Computed values

With DFT-PBEsol, we obtain for BaSrPb2O6 in P4/mmm a density of 7.888 g/cm3, a mean nearest-neighbor separation of 2.304 Å, a lattice parameter along the a axis of 6.028 Å, a lattice parameter c of 4.259 Å and a mean bond length between the Pb site and its 6 nearest neighbours of 2.131 Å.
Calculations on ZrTiO4 in P-3m1 with PBE+D3(BJ) yield a density of 4.374 g/cm3, a mean nearest-neighbor separation of 2.049 Å, a lattice parameter along the a axis of 3.134 Å, a lattice parameter c of 9.065 Å and a mean bond length between the O site and its 3 nearest neighbours of 2.049 Å. Measurements on ZrTiO4 (orthorhombic, Pbcn) find a density of 5.06 g/cm³.
Calculations on Y2CdSe4 in P3m1, #156 (P3m1 order with 50% unlike pairs) with DFT-PBEsol yield a density of 4.397 g/cm3 and a mean nearest-neighbor separation of 2.637 Å.
Calculations on AsSbSeTe2 in Cm, #8 with DFT-PBEsol yield a density of 6.351 g/cm3, a mean nearest-neighbor separation of 2.836 Å, a lattice parameter along the a axis of 19.62 Å, a b lattice parameter of 4.066 Å, a lattice parameter c of 7.011 Å and an angle between the a and c axes of the conventional cell of 96.84 °.
With DFT (LDA), we obtain for ideal beta-cristobalite GeO2 a density of 2.763 g/cm3. In the lab, GeO2 (phase not stated) shows a density of 4.25 g/cm³.
Calculations on Ca2TiRuO6 in I4/m, #87 with DFT-PBE yield a density of 4.665 g/cm3, a mean nearest-neighbor separation of 2.057 Å, a lattice parameter along the a axis of 5.427 Å, a lattice parameter c of 7.857 Å and a mean bond length between the Ca site and its 12 nearest neighbours of 2.749 Å.
With DFT-PBEsol, we obtain for AgAu2In in F-43m a density of 14.25 g/cm3, a mean nearest-neighbor separation of 2.858 Å, a lattice parameter along the a axis of 6.599 Å and a mean bond length between the In site and its 8 nearest neighbours of 2.858 Å.
Calculations on AgSbTe2 in P4_2/mmc, #131 with DFT-r2SCAN yield a density of 7.182 g/cm3, a mean nearest-neighbor separation of 2.972 Å, a lattice parameter along the a axis of 6.130 Å, a lattice parameter c of 11.93 Å and a smallest separation between any silver atom and another atom of 2.939 Å. Experiment gives AgSbTe2 (Fm-3m) a density of 7.12 g/cm³ (composition may be Ag19Sb29Te52).
With DFT-PBEsol, we obtain for La4Ga2N5 in C2/m, #12 a density of 6.730 g/cm3, a mean nearest-neighbor separation of 2.082 Å, a lattice parameter along the a axis of 13.69 Å, a b lattice parameter of 3.619 Å, a lattice parameter c of 9.904 Å and an angle between the a and c axes of the conventional cell of 129.7 °.
Calculations on LaScAl2O6 in R32, #155 with DFT-PBE yield a density of 5.251 g/cm3, a mean nearest-neighbor separation of 1.979 Å, a lattice parameter along the a axis of 5.301 Å, a lattice parameter c of 13.01 Å and a mean bond length between the Sc site and its 3 nearest neighbours of 2.106 Å.
Calculations on Pt3PdSi4 in Pm, #6 with DFT-PBEsol yield a density of 11.27 g/cm3, a mean nearest-neighbor separation of 2.424 Å, a lattice parameter along the a axis of 5.576 Å, a b lattice parameter of 3.567 Å, a lattice parameter c of 5.958 Å and an angle between the a and c axes of the conventional cell of 90.09 °.
Calculations on TaSi3C2Ge2 in Pm, #6 (at 20 GPa) with DFT-r2SCAN yield a density of 7.437 g/cm3, a mean nearest-neighbor separation of 2.031 Å and a first-shell ⟨d⟩ at the Ta site of 2.323 Å.
Calculations on SrHfO3 in R3m with DFT-PBEsol yield a density of 7.585 g/cm3, a mean nearest-neighbor separation of 2.183 Å, a lattice parameter along the a axis of 5.790 Å, a lattice parameter c of 7.106 Å and a smallest separation between any hafnium atom and another atom of 2.035 Å. When SrHfO3 (orthorhombic perovskite, Pnma) is measured, the density is 7.6 g/cm³.
Calculations on B2 AuZn (+2% biaxial strain in the (001) plane) with DFT-PBE yield a density of 13.39 g/cm3, a mean nearest-neighbor separation of 2.766 Å, a minimum first-shell coordination distance d_min of Zn of 2.766 Å, a longest Zn bond length in the first coordination shell of 2.766 Å and a relative change in the (001) interplanar spacing of -3.612 %.
With DFT-PBE, we obtain for LiSrAlF6 (LiSAF) a density of 3.283 g/cm3, a mean nearest-neighbor separation of 1.927 Å, a lattice parameter along the a axis of 5.153 Å, a lattice parameter c of 10.36 Å and a mean bond length between the Sr site and its 6 nearest neighbours of 2.458 Å. Experiment gives it a density of 3.45 g/cm³ (trigonal, 300 K) and a = 5.084, c = 10.21 Å (LiCaAlF6 type).
With DFT-PBEsol, we obtain for LiAlPI in P6_3mc, #186 a density of 3.118 g/cm3, a mean nearest-neighbor separation of 2.415 Å, a lattice parameter along the a axis of 4.233 Å, a lattice parameter c of 13.16 Å and a mean bond length between the I site and its 4 nearest neighbours of 2.936 Å.
Calculations on ZnSiP2 in P3m1 with DFT-PBEsol yield a density of 3.417 g/cm3, a mean nearest-neighbor separation of 2.250 Å, a lattice parameter along the a axis of 3.746 Å, a lattice parameter c of 6.214 Å and a first-shell ⟨d⟩ at the P site of 2.330 Å. Measurements on ZnSiP2 (I-42d) find a density of 3.39 g/cm³ (X-ray).
With DFT-PBEsol, we obtain for rock-salt LaAs (+1.5% uniaxial strain along [110]) a density of 6.189 g/cm3, a mean nearest-neighbor separation of 3.052 Å, a minimum first-shell coordination distance d_min of As of 3.052 Å, a longest As bond length in the first coordination shell of 3.066 Å and a mean transverse strain ε_trans of -0.440 %.
Calculations on AuGaO2 in P3m1, #156 with DFT-PBE yield a density of 8.907 g/cm3, a mean nearest-neighbor separation of 1.979 Å, a lattice parameter along the a axis of 3.147 Å, a lattice parameter c of 6.491 Å and a mean bond length between the Au site and its 4 nearest neighbours of 2.398 Å.
Calculations on Zr3Si3N8 in P-6, #174 with DFT-r2SCAN yield a density of 4.095 g/cm3, a mean nearest-neighbor separation of 1.831 Å, a lattice parameter along the a axis of 8.356 Å, a lattice parameter c of 3.152 Å and a mean bond length between the Zr site and its 4 nearest neighbours of 2.042 Å.
With DFT-PBEsol, we obtain for cinnabar-type HgTe a density of 10.03 g/cm3, a mean nearest-neighbor separation of 2.968 Å, a lattice parameter along the a axis of 4.253 Å, a lattice parameter c of 10.41 Å and a mean bond length between the Te site and its 6 nearest neighbours of 3.007 Å. As measured, HgTe (F-43m) has a density of 8.17 g/cm³.
Calculations on Cd3SeTe2 in P-3m1, #164 with DFT-PBEsol yield a density of 7.294 g/cm3, a mean nearest-neighbor separation of 2.918 Å, a lattice parameter along the a axis of 4.138 Å, a lattice parameter c of 10.31 Å and a mean bond length between the Cd site and its 6 nearest neighbours of 2.944 Å.
Calculations on HfWGeSiO8 in P-1, #2 with DFT-r2SCAN yield a density of 8.043 g/cm3, a mean nearest-neighbor separation of 1.846 Å, a lattice parameter along the a axis of 4.608 Å, a b lattice parameter of 5.418 Å, a lattice parameter c of 5.422 Å and a mean bond length between the W site and its 6 nearest neighbours of 2.010 Å.
With DFT-PBE, we obtain for KLaSn2O6 in P4/mmm, #123 a density of 6.128 g/cm3, a mean nearest-neighbor separation of 2.210 Å, a lattice parameter along the a axis of 4.095 Å, a lattice parameter c of 8.263 Å and a mean bond length between the K site and its 12 nearest neighbours of 3.041 Å.
With DFT-r2SCAN, we obtain for Pb5C2Ge2Sn in R3m, #160 a density of 8.549 g/cm3, a mean nearest-neighbor separation of 2.558 Å, a lattice parameter along the a axis of 3.615 Å, a lattice parameter c of 68.18 Å and a first-shell ⟨d⟩ at the Pb site of 2.564 Å.
With DFT-PBE, we obtain for rock-salt CaSe in Fm-3m, #225 (+0.75% uniaxial strain along [110]) a density of 3.715 g/cm3, a mean nearest-neighbor separation of 2.979 Å, a minimum first-shell coordination distance d_min of Se of 2.979 Å, a longest Se bond length in the first coordination shell of 2.989 Å and a mean transverse strain ε_trans of -0.182 %. When unstrained CaSe (Fm-3m) is measured, the density is 3.82 g/cm³.
Calculations on 3C-SiC (+0.5% biaxial strain in the (001) plane) with DFT-PBEsol yield a density of 3.195 g/cm3, a mean nearest-neighbor separation of 1.892 Å, a minimum first-shell coordination distance d_min of Si of 1.892 Å, a longest Si bond length in the first coordination shell of 1.892 Å and a relative change in the (001) interplanar spacing of -0.354 %. Experimentally, unstrained SiC (β, cubic, F-43m) has a density of 3.21 g/cm³ (theoretical).
Calculations on Bi2CdS4 in I-42d, #122 (at 8 GPa) with DFT-PBE yield a density of 7.650 g/cm3, a mean nearest-neighbor separation of 2.667 Å, a minimum first-shell coordination distance d_min of Cd of 2.636 Å, a longest Cd bond length in the first coordination shell of 2.636 Å and a volume change of -24.44 %.
Calculations on KNO2 in Imm2 with DFT-PBEsol yield a density of 1.918 g/cm3, a mean nearest-neighbor separation of 1.644 Å, a lattice parameter along the a axis of 4.071 Å, a b lattice parameter of 5.793 Å, a lattice parameter c of 6.250 Å and a mean bond length between the K site and its 7 nearest neighbours of 2.820 Å. Measurements on KNO2 (phase not stated) find a density of 1.92 g/cm³ (298 K).
Calculations on wurtzite InP in P6_3mc, #186 with DFT-PBE yield a density of 4.581 g/cm3, a mean nearest-neighbor separation of 2.577 Å, a lattice parameter along the a axis of 4.206 Å, a lattice parameter c of 6.901 Å and a mean bond length between the P site and its 4 nearest neighbours of 2.580 Å. When InP (F-43m) is measured, the density is 4.79 g/cm³ (theoretical density). When InP (P63mc) is measured, a = 4.142, c = 6.801 Å (nanostructure, X-ray diffraction).
With DFT-PBEsol, we obtain for Pb3Si3N8 in P-6 a density of 7.071 g/cm3, a mean nearest-neighbor separation of 1.853 Å, a lattice parameter along the a axis of 8.339 Å, a lattice parameter c of 3.189 Å and a mean bond length between the Pb site and its 4 nearest neighbours of 2.139 Å.
With DFT-r2SCAN, we obtain for Sc4YBN6 in P3m1, #156 a density of 3.648 g/cm3, a mean nearest-neighbor separation of 1.983 Å, a lattice parameter along the a axis of 3.519 Å, a lattice parameter c of 15.43 Å and a mean bond length between the Y site and its 4 nearest neighbours of 2.210 Å.